{"formula": "intermetallic Zr3Sn", "sg": "Cmcm, #63", "xc": "r2SCAN", "volume [Å^3/atom]": 22.4, "observed": "Zr3Sn (Pm-3n): volume 22.31 Å³/atom (diffraction)"}
{"formula": "NbO(PO4)", "sg": "Imm2", "xc": "r2SCAN", "volume [Å^3/atom]": 12.0, "observed": "NbO(PO4) (P4/n): volume 11.97 Å³/atom (298 K, diffraction)"}
{"formula": "sodium barium antimonide (NaBaSb)", "sg": "P6_3/mmc, #194", "xc": "r²SCAN+rVV10", "volume [Å^3/atom]": 34.5}
{"formula": "Ru2Os8B13H", "sg": "R3m", "xc": "r2SCAN", "volume [Å^3/atom]": 9.5}
{"formula": "Sc3B2NS", "sg": "R3m", "xc": "r2SCAN", "volume [Å^3/atom]": 12.4}
{"formula": "barium beryllium titanium oxide (BaBeTiO4)", "sg": "P3, #143", "xc": "r2SCAN", "volume [Å^3/atom]": 13.9}
{"formula": "Ba2O2RaTe", "sg": "Immm, #71", "xc": "r2SCAN", "volume [Å^3/atom]": 29.8}
{"formula": "lithium iron oxide (Li3Fe2O5)", "sg": "C2/m, #12", "xc": "r2SCAN", "volume [Å^3/atom]": 8.5}
{"formula": "Sc2Zr3S7", "sg": "C2/m", "xc": "PBEsol", "volume [Å^3/atom]": 19.5}
{"formula": "ThTcH4", "sg": "P-6m2", "xc": "r2SCAN", "volume [Å^3/atom]": 10.1}
{"formula": "rubidium sodium copper sulfide (Rb2NaCuS2)", "sg": "Ibam, #72", "xc": "r²SCAN+rVV10", "volume [Å^3/atom]": 26.1}
{"formula": "intermetallic MgAgAl", "sg": "Amm2, #38", "xc": "r2SCAN", "volume [Å^3/atom]": 18.2}